DFT results

W2MoO9 (Cmmm), -1.5% biaxial strain in the (100) plane | HSE06@PBE | calculated smallest direct gap: 2.590 eV
Gd2 Ge1 Si1 (#38) | PBEsol | maximum first-shell Si–neighbour separation r_max: 2.556 angstrom
w-BN (#186) | rev-vdW-DF2 | GH: 385.8 GPa | isotropic Young's modulus in the Voigt–Reuss–Hill (VRH) scheme: 863.7 GPa | total-energy difference E − E_P-6m2: 13.97 meV per atom [measured: BN (cubic, F-43m): shear modulus 409 GPa (isotropic average); BN (hexagonal, P63/mmc): Young's modulus 84 GPa (ceramic)]
anatase HfO2 (#141) | PBE | polycrystalline shear wave velocity: 2.420 km/s | ΘD (elastic): 334.8 K [measured: HfO2 (P21/c): Debye temperature 484 K (polycrystal, from elastic constants, from sonic-resonance elastic moduli)]